{"formula": "L12 MnNi3", "sg": "Pm-3m", "case": "-1.6% biaxial strain in the (001) plane", "xc": "r²SCAN", "volume [Å³ per atom]": 11, "experiment": "unstrained MnNi3 (Pm-3m): volume = 11.60 Å³/atom (diffraction)"}